* GaAl<sub>3</sub>BP<sub>5</sub> (space group R3m), cell parameters taken from GaAl<sub>3</sub>BAs<sub>5</sub>: SevenNet-l3i5 (machine-learned potential) lowest zone-center optical phonon frequency (negative if imaginary) 63.67 1/cm
* YPdAu<sub>4</sub> (space group R3m): GGA-PBEsol (remark: without LO-TO splitting) ω<sub>max</sub>(Γ) 261 1/cm
* HfTi2Cu3 (space group P-3m1): r²SCAN+D3(BJ) mean atomic volume 14.9 Å³/atom
* Sr<sub>4</sub>Te<sub>2</sub>BrCl<sub>3</sub> (space group Cm): r²SCAN+rVV10 (remark: doubtful) direction-averaged hole mass m<sub>h</sub> (harmonic mean) 0.817 m_0
* InAl<sub>2</sub>As<sub>3</sub> (space group Imm2): GGA-PBEsol bulk modulus K 67 GPa
* La<sub>4</sub>NiAl<sub>3</sub> (space group Pmm2): PBEsol+DMFT calculated band-gap energy 0.00 eV
* Ba<sub>3</sub>SrH<sub>4</sub>N<sub>4</sub> (space group Imm2): GGA-PBEsol enthalpy of formation -0.70 eV/atom
* YTaN2O (space group Pmc21): GGA-PBEsol total (electronic + ionic) dielectric constant 42.9
* InGa2TeSe2 (space group P3m1): MACE-MPA-0+D3(BJ) (machine-learned potential) shear modulus (VRH average) 17.17 GPa, modulus of elasticity (Hill average) 43.01 GPa, elastic stiffness coefficient c<sub>11</sub> 70.57 GPa, elastic stiffness coefficient c<sub>12</sub> 23.47 GPa, elastic stiffness coefficient c<sub>13</sub> 12.17 GPa, elastic stiffness coefficient c<sub>33</sub> 39.02 GPa
* ScNi<sub>2</sub>Ge<sub>2</sub> (space group I4/mmm): DFT-LDA electronic DOS in a window of about ±0.2 eV centered on the Fermi energy 0.761 states/eV per atom
* InAl2B2As5 (space group R3m): PBE0-1/3 calculated band-gap energy 1.44 eV
* Mo3N2 (space group R-3c): HSE12 calculated band-gap energy 0.00 eV
* zinc-blende ZnS: PBEsol+U+D3(BJ)-ATM (remark: without LO-TO splitting) ω<sub>max</sub>(Γ) 295 1/cm [observed: highest zone-centre phonon = 277 cm⁻¹ (Raman scattering at room temperature)]
* CaIn<sub>2</sub>O<sub>4</sub> (space group P2<sub>1</sub>/m): HSE mean atomic volume 14.2 Å³/atom
* Na<sub>3</sub>HgF<sub>6</sub> (space group R3), at 4 GPa: r²SCAN lowest zone-center optical phonon frequency (negative if imaginary) 52.42 1/cm
* V<sub>5</sub>RuSi<sub>2</sub> (space group P-4m2): HSE (remark: without LO-TO splitting) ω<sub>max</sub>(Γ) 397 1/cm
* BaZn (space group Cmcm): MS2 enthalpy of formation -0.11 eV/atom
* tetragonal IrPdNi₂Si₂ (iridium palladium nickel silicide) (space group No. 99): HSE elastic stiffness coefficient c<sub>33</sub> 399.3 GPa, elastic stiffness coefficient c<sub>44</sub> 97.65 GPa, ν<sub>VRH</sub> 0.351, polycrystalline longitudinal sound velocity 5.673 km/s, transverse wave speed c<sub>T</sub> in a polycrystalline solid 2.716 km/s, Θ<sub>D</sub> (elastic) 394.8 K
* Zr4Te3Se (space group I4mm): SOGGA11 (remark: doubtful: it relaxed to a cell whose proportions differ from the given one's by over 8%) mean atomic volume 23.2 Å³/atom
* ZnGa2Se2Te2 (space group P1): r²SCAN total (electronic + ionic) dielectric constant 10.9
* Al<sub>3</sub>In<sub>3</sub>P<sub>4</sub>As<sub>2</sub> (space group P3m1): r²SCAN-L (remark: doubtful) electron effective mass 0.12 m_0
* MgZnS<sub>2</sub> (space group Pmc2<sub>1</sub>): evGW0@r²SCAN calculated minimum direct band gap 4.632 eV
* YRhPtPd (space group Pmmm): GGA-PBEsol (remark: without LO-TO splitting) ω<sub>max</sub>(Γ) 208 1/cm
* 3R-MoS<sub>2</sub>: HSE06+D3 (remark: without LO-TO splitting) ω<sub>max</sub>(Γ) 495 1/cm [observed: MoS2 (P63/mmc): highest zone-centre phonon = 470 cm⁻¹ (300 K, infrared reflectivity)]